Simulation summary

## Mg₃Mo₂O₉ (Pnma)
HSE results
calculated lowest direct bandgap: 5.05 eV
calculated energy gap including spin-orbit interaction: 5.02 eV

## Bi2MgO6 (P42/mnm)
r2SCANh results
calculated lowest direct bandgap: 0.97 eV
density ρ: 7.93 g/cm^3
ΔE vs. competing phases: 21 meV per atom
measured: band gap 1.66 eV (trirutile, powder, UV-Vis diffuse reflectance)

## PbBAsO₅ (P3₁)
r²SCAN results
calculated lowest direct bandgap: 4.55 eV

## AcCuTeS (P2₁/c)
HSE results
calculated lowest direct bandgap: 1.40 eV
calculated energy gap including spin-orbit interaction: 1.16 eV

## Rb₂CuTaTe₂Se₂ (Fdd2)
HSE results
calculated lowest direct bandgap: 2.31 eV

## Mg₃In₂AlP₃Se₂S (Pmn2₁)
HSE results
calculated lowest direct bandgap: 2.43 eV

## Cs2CeO3 (Cmc21)
HSE results
calculated lowest direct bandgap: 4.05 eV
calculated energy gap including spin-orbit interaction: 3.92 eV

## CuGaSnS₄ (I4̄)
HSE results
calculated lowest direct bandgap: 2.22 eV
calculated energy gap including spin-orbit interaction: 2.21 eV
density ρ: 4.04 g/cm^3
ΔE vs. competing phases: 28 meV per atom

## Mg₃BiN (P6₃/mmc)
HSE results
calculated lowest direct bandgap: 0.09 eV
calculated energy gap including spin-orbit interaction: 0.00 eV

## ReO3-type AlF₃
HSE results
calculated lowest direct bandgap: 10.95 eV
measured: AlF3 (R-3c): band gap 11.0 eV (approximate value)

## ReSiP (P3m1)
r2SCANh results
calculated lowest direct bandgap: 0.47 eV
density ρ: 8.53 g/cm^3
ΔE vs. competing phases: 212 meV per atom

## Mo3B2S9 (P-62m)
HSE results
calculated lowest direct bandgap: 1.73 eV
calculated energy gap including spin-orbit interaction: 1.72 eV